Formula  Space group  Case  Functional  Mean atomic volume [Å³ per atom]  observed
niobium vanadium silicide NbV3Si4  Pmmm, orthorhombic  -  PET-OMat-S (machine-learned potential)  13.8  -
yttrium aluminum nitride YAlN2  P4/mmm, tetragonal  3 GPa  PET-OMAD-S (machine-learned potential)  11.7  -
barium hafnium lead oxide Ba2HfPbO6  P4/mmm, tetragonal  -  DFT (PBE)  15.5  -
2H-WTe2  P63/mmc  -  rev-vdW-DF2  25.8  -
NaLiBa2As2  P-62m  -1.5% biaxial strain in the (10-10) plane  DFT (PBE)  29.0  -
tantalum vanadium oxide TaVO5  P21/m, monoclinic  -  MACE-MPA-0 (machine-learned potential)  13.4  TaVO5 (Pnma): volume = 16.19 Å³/atom (diffraction)
In2AlP2As  P3m1  -  DFT (PBE)  25.4  -
Si3Al  I4/mmm, tetragonal  8 GPa  DFT (PBE)  13.8  -
CsAgO  I4/mmm  started as I4/m  DFT (PBE)  28.5  volume = 26.96 Å³/atom (diffraction)
silver tantalate  R-3c, rhombohedral  uniaxially strained by +4.5% along [1-100]  SevenNet-0 (machine-learned potential)  12.6  unstrained AgTaO3 (R3c): volume = 12.10 Å³/atom (diffraction)
InAlSb2  R3m  -2% uniaxial strain along [0001]  SevenNet-0+D3(BJ) (machine-learned potential)  31.8  -
Ge3SiC2  P3m1, trigonal  2 GPa  rVV10  15.6  -